formula, symmetry, case, theory, remark, result, lab value
Sr2CuPd3P4, "P-4m2, no. 115", "biaxial ε∥ = +1.5%, (001) plane", DFT-PBEsol, doubtful, D(E) averaged from about 0.2 eV below to about 0.2 eV above EF 0.375 states/eV per atom; E_strained − E_unstrained 3.661 meV/atom, -
La6Bi3PS2, "C2/m, no. 12", -, PET-MAD-S 1.6 (machine-learned potential), -, formation energy per atom -1.7 eV per atom, -
AgCuS, "Cmcm, no. 63", "biaxial ε∥ = -3%, (001) plane", DFT-r2SCAN, -, average volume per atom 18 A^3/atom, unstrained AgCuS (Cmcm): volume 18.00 Å³/atom (diffraction)
C4F6, "R-3m, no. 166", under 4.5 GPa pressure, HSE06+D3, doubtful, mh* (harmonic average over directions) 4.852 m_e, -